Calculated properties

Compound; Space group; Case; Functional; Remark; Result; measured
AsCd2PTe6; No. 8; with the lattice vectors of Cd2SbPTe6; PBEsol+D3(BJ); -; average DOS within approximately ±0.2 eV of the Fermi level 0.316 states/eV per atom; -
HgZnTe2; R3m; +3.6% biaxial strain in the (11-20) plane, other dimensions held; Stillinger-Weber (force field); without LO-TO splitting; top zone-centre optical mode 249 cm^-1; -
Ge3Si; No. 156; uniaxially strained by +3.6% along [11-20]; GGA-PBEsol; -; "E_strain 11.09 meV atom⁻¹; σ (uniaxial, tension positive) 4.460 GPa"; -
rock-salt OV; -; -; r²SCAN; -; "average DOS within approximately ±0.4 eV of the Fermi level 0.227 states/eV per atom; max. atomic spin moment m_s 2.431 μ_B"; -
Al2Ru; No. 139; -; MACE-MPA-0 (machine-learned potential); without LO-TO splitting; top zone-centre optical mode 419 cm^-1; -
TaWTi6C8; P2/m; -; GGA-PBEsol; -; V/N 10 Å³ per atom; -
Ga3P2Sb; No. 119; -; r²SCAN; -; computed smallest direct gap 0.888 eV; Ga3P2Sb (alloy, F-43m): band gap 1.65 eV (film)
Mo4TaTi; No. 10; biaxial ε_∥ = +0.75%, (001) plane; GGA-PBE; -; V/N 16 Å³ per atom; -
BiO2; No. 136; -; r²SCAN+SOC; -; average DOS within approximately ±0.2 eV of the Fermi level 0.360 states/eV per atom; -
MoRuSi; No. 216; -; r²SCAN; -; computed E_g 0.0 eV; -
α-N4Si3; No. 159; uniaxially strained by +0.5% along [1-100]; GGA-PBEsol; -; V/N 11 Å³ per atom; unstrained N4Si3 (P31c): volume 10.49 Å³/atom (diffraction)
O3Sc2; No. 160; uniaxially strained by +2.4% along [11-20], zero transverse strain; GGA-PBEsol; -; "⟨d_NN⟩ 2.054 Å; smallest first-neighbour distance of scandium 1.985 Å; longest Sc bond length in the first coordination shell 2.286 Å"; -